{"compound": "HgBiS2", "space_group": "P3m1", "method": "rev-vdW-DF2", "density [g cm⁻³]": 6.280, "mean nearest-neighbor separation [Å]": 2.700, "a-axis lattice constant [Å]": 4.535, "unit cell dimension c [Å]": 7.031, "avg. NN distance at the Hg site (4 neighbors) [Å]": 2.720}
{"compound": "rhombohedral Co3PdMn3", "space_group": "#146", "method": "PBEsol", "density [g cm⁻³]": 9.838, "mean nearest-neighbor separation [Å]": 2.380, "a-axis lattice constant [Å]": 6.549, "unit cell dimension c [Å]": 6.108, "avg. NN distance at the Mn site (12 neighbors) [Å]": 2.475}
{"compound": "tetragonal CaNb2Se6", "space_group": "#136", "method": "PBE", "density [g cm⁻³]": 4.744, "mean nearest-neighbor separation [Å]": 2.550, "a-axis lattice constant [Å]": 6.505, "unit cell dimension c [Å]": 11.58, "avg. NN distance at the Ca site (6 neighbors) [Å]": 2.935}
{"compound": "Al2BP3", "space_group": "P3m1", "method": "r2SCAN", "density [g cm⁻³]": 2.483, "mean nearest-neighbor separation [Å]": 2.172, "a-axis lattice constant [Å]": 3.653, "unit cell dimension c [Å]": 9.124, "avg. NN distance at the Al site (4 neighbors) [Å]": 2.312}
{"compound": "AgNa2N", "space_group": "P4/mmm", "method": "PBEsol", "density [g cm⁻³]": 3.000, "mean nearest-neighbor separation [Å]": 2.207, "a-axis lattice constant [Å]": 4.807, "unit cell dimension c [Å]": 4.020, "avg. NN distance at the Na site (2 neighbors) [Å]": 2.404}
{"compound": "hexagonal Ru7Ag3", "space_group": "#187", "method": "PBEsol", "density [g cm⁻³]": 11.99, "mean nearest-neighbor separation [Å]": 2.636, "a-axis lattice constant [Å]": 2.722, "unit cell dimension c [Å]": 22.25, "avg. NN distance at the Ag site (12 neighbors) [Å]": 2.811}
{"compound": "trigonal In3Ga2AlP6", "space_group": "#156", "method": "PBEsol", "density [g cm⁻³]": 4.237, "mean nearest-neighbor separation [Å]": 2.426, "a-axis lattice constant [Å]": 3.992, "unit cell dimension c [Å]": 19.79, "avg. NN distance at the P site (4 neighbors) [Å]": 2.456}
{"compound": "In4AlP5", "space_group": "Cm", "method": "PBEsol", "density [g cm⁻³]": 4.383, "mean nearest-neighbor separation [Å]": 2.472, "a-axis lattice constant [Å]": 13.58, "b lattice parameter [Å]": 4.099, "unit cell dimension c [Å]": 10.03, "conventional unit-cell parameter β [deg]": 119.5}
{"compound": "tetragonal SnHgS2", "space_group": "#99", "method": "rev-vdW-DF2", "density [g cm⁻³]": 6.397, "mean nearest-neighbor separation [Å]": 2.639, "a-axis lattice constant [Å]": 5.113, "unit cell dimension c [Å]": 3.807, "avg. NN distance at the Hg site (4 neighbors) [Å]": 2.561}
{"compound": "cubic In4SbP3", "space_group": "#215", "system": "biaxial ε_∥ = +0.8%, (001) plane", "method": "LDA", "density [g cm⁻³]": 5.170, "mean nearest-neighbor separation [Å]": 2.581, "shortest Sb–X distance (X in the first shell) [Å]": 2.724, "longest Sb–neighbour distance in the first coordination sphere [Å]": 2.724, "relative change in the (001) interplanar spacing [%]": -0.939}
{"compound": "cubic Mg4MoN4", "space_group": "#215", "method": "PBEsol", "density [g cm⁻³]": 3.674, "mean nearest-neighbor separation [Å]": 2.079, "a-axis lattice constant [Å]": 4.829, "avg. NN distance at the Mo site (4 neighbors) [Å]": 2.054}
{"compound": "orthorhombic Sc3RhC4", "space_group": "#71", "method": "PBEsol", "density [g cm⁻³]": 5.234, "mean nearest-neighbor separation [Å]": 1.872, "a-axis lattice constant [Å]": 3.356, "b lattice parameter [Å]": 4.456, "unit cell dimension c [Å]": 12.13, "avg. NN distance at the Rh site (4 neighbors) [Å]": 2.166, "measured": "a = 3.368, b = 4.476, c = 12.26 Å (diffraction, on the paper's own axes)"}
{"compound": "Sr3SiSe", "space_group": "P3m1", "method": "PBE", "density [g cm⁻³]": 3.462, "mean nearest-neighbor separation [Å]": 3.121, "a-axis lattice constant [Å]": 4.973, "unit cell dimension c [Å]": 8.284, "avg. NN distance at the Si site (6 neighbors) [Å]": 3.164}
{"compound": "TiCrN2", "space_group": "P3m1", "method": "PBEsol", "density [g cm⁻³]": 5.985, "mean nearest-neighbor separation [Å]": 2.052, "a-axis lattice constant [Å]": 2.963, "unit cell dimension c [Å]": 14.00}
{"compound": "trigonal B2NSb", "space_group": "#156", "method": "PBEsol", "density [g cm⁻³]": 5.582, "mean nearest-neighbor separation [Å]": 1.777, "a-axis lattice constant [Å]": 3.170, "unit cell dimension c [Å]": 5.379, "avg. NN distance at the Sb site (4 neighbors) [Å]": 2.175}
{"compound": "TiO2-II", "method": "PBE", "density [g cm⁻³]": 4.211, "mean nearest-neighbor separation [Å]": 1.880, "a-axis lattice constant [Å]": 4.583, "b lattice parameter [Å]": 5.575, "unit cell dimension c [Å]": 4.931, "avg. NN distance at the Ti site (7 neighbors) [Å]": 2.157, "measured": "density 4350 kg/m³ (α-PbO2 type, orthorhombic, theoretical (X-ray) density), a = 4.531, b = 5.501, c = 4.906 Å (powder, on the paper's own axes)"}
{"compound": "trigonal Zr3Nb3C4", "space_group": "#156", "method": "PBEsol", "density [g cm⁻³]": 7.030, "mean nearest-neighbor separation [Å]": 2.203, "a-axis lattice constant [Å]": 3.212, "unit cell dimension c [Å]": 15.87, "average distance from the Nb site to the atoms in its nearest-neighbour shell [Å]": 2.204}
{"compound": "cubic LaAs", "space_group": "#216", "method": "PBE", "density [g cm⁻³]": 4.496, "mean nearest-neighbor separation [Å]": 2.949, "a-axis lattice constant [Å]": 6.811, "shortest La nearest-neighbor distance [Å]": 2.949}
{"compound": "antiperovskite CdCNi3", "space_group": "#221", "method": "PBE", "density [g cm⁻³]": 8.672, "mean nearest-neighbor separation [Å]": 2.090, "a-axis lattice constant [Å]": 3.861, "avg. NN distance at the Cd site (12 neighbors) [Å]": 2.730, "measured": "a = 3.844 Å (cubic anti-perovskite)"}
{"compound": "trigonal Sn3S2Se", "space_group": "#164", "method": "PBEsol", "density [g cm⁻³]": 5.630, "mean nearest-neighbor separation [Å]": 2.893, "a-axis lattice constant [Å]": 4.111, "unit cell dimension c [Å]": 10.06, "avg. NN distance at the Sn site (6 neighbors) [Å]": 2.906}
{"compound": "cubic B4PN3", "space_group": "#215", "method": "PBE", "density [g cm⁻³]": 3.262, "mean nearest-neighbor separation [Å]": 1.670, "a-axis lattice constant [Å]": 3.897, "avg. NN distance at the B site (4 neighbors) [Å]": 1.691}
{"compound": "trigonal In2AsSb", "space_group": "#156", "method": "PBEsol", "density [g cm⁻³]": 5.632, "mean nearest-neighbor separation [Å]": 2.698, "a-axis lattice constant [Å]": 4.453, "unit cell dimension c [Å]": 21.96, "avg. NN distance at the In site (4 neighbors) [Å]": 2.735}
{"compound": "Hg4Cr2As3I3", "space_group": "Pm", "system": "no spin", "method": "PBEsol", "density [g cm⁻³]": 7.828, "mean nearest-neighbor separation [Å]": 2.517}
{"compound": "orthorhombic AgAuSe", "space_group": "#63", "method": "PBEsol", "density [g cm⁻³]": 9.775, "mean nearest-neighbor separation [Å]": 2.538, "a-axis lattice constant [Å]": 4.469, "b lattice parameter [Å]": 7.783, "unit cell dimension c [Å]": 7.499, "avg. NN distance at the Se site (4 neighbors) [Å]": 2.541}